First-principles data

compound & space group & functional & result & experimental value \\
\hline
Ra$_{2}$FeNbO$_{6}$ & R-3m, No. 166 & r2SCAN & formation enthalpy -2.8 eV per atom & - \\
KBi$_{2}$CuS$_{4}$ & Cmc2$_{1}$, No. 36 & PBEsol & cell volume per atom 24 Å³ per atom & volume 24.71 Å³/atom (diffraction) \\
YAgTe$_{2}$ & P-42$_{1}$m, No. 113 & HSE06 & theoretical bandgap energy 1.5 eV & - \\
La$_{2}$MgPd$_{2}$(201) slab & P4/mbm, No. 127 & r2SCAN & work function φ 3.0 eV & - \\